1. SrC2 [P-1], on the lattice of CaC2: DFT (PBEsol) lowest optical phonon at the zone centre (negative if imaginary) 255.7 cm⁻¹, mean electronic relative permittivity 4.382, long-wavelength refractive index (mean over directions) 2.093
2. monoclinic Al5Ni3 [C2/m]: PET-OMat-S (machine-learned potential) volume 13.3 Å³/atom
3. tetragonal CoAu2Nb [P4/mmm]: optB86b-vdW+SOC computed band gap 0.00 eV
4. monoclinic Nb3Bi4LiO14 [C2/c], [001]–[010] shear strain: +4.5%: DSH+SOC computed smallest direct gap 4.547 eV; vs experimental value: unstrained Nb3Bi4LiO14 (C2/c): band gap = 3.0 eV
5. B1 zinc telluride: BEEF-vdW elastic constant C44 15.43 GPa, Poisson's ratio (Hill average) 0.331, longitudinal speed of sound in a polycrystal 3.303 km/s, transverse speed of sound in a polycrystal 1.662 km/s, elastic Debye temperature 190.1 K; vs experimental value: ZnTe (F-43m): Poisson's ratio = 0.31, longitudinal speed of sound = 3.8 km/s (298 K), Debye temperature = 222 K
6. body-centered cubic vanadium: MEAM (force field) volume 13.5 Å³/atom; vs experimental value: volume = 13.88 Å³/atom (diffraction)
7. monoclinic MoWSSe3 [P2_1/m]: vdW-DF2 mean electron mass 0.77 m_e
8. TiPt2Se5Te [P3m1]: hybrid DFT (HSE06) computed band gap 0.00 eV
9. hexagonal Ni2Nb [P6_3/mmc], -2% biaxial strain parallel to (0001): DFT (PBEsol) density of states within about 0.4 eV of the Fermi level 1.306 states/eV per atom, energy relative to the unstrained cell 14.86 meV/atom, mean in-plane stress, positive in tension -9.493 GPa
10. tetragonal ZnPd2Pt5 [I4/mmm], -2.4% biaxial strain parallel to (100): PET-OMAD-S (machine-learned potential) energy relative to the unstrained cell 11.88 meV/atom, mean in-plane stress, positive in tension -5.904 GPa
11. tetragonal NiRu2W3 [P4/mmm]: DFT (PBEsol) bulk modulus 309 GPa
12. rhombohedral Al5RhCo [R3m]: DFT (PBEsol) net moment 0.07 μB/atom
13. double perovskite TaLa2LiO6: MACE-MPA-0 (machine-learned potential) bulk modulus 97 GPa
14. orthorhombic CrV2Si6 [C222], +2% biaxial strain parallel to (100): WC density of states within about 0.2 eV of the Fermi level 0.613 states/eV per atom
15. Mn6NiAs2 [P-62m]: vdW-DF2 (remark: doubtful) density of states within about 0.2 eV of the Fermi level 0.945 states/eV per atom, spin polarisation near the Fermi level -30.94 %, largest spin moment on one atom 2.829 μB
16. rhombohedral Be3CdS3Te [R3m]: N12 mean electron mass 0.39 m_e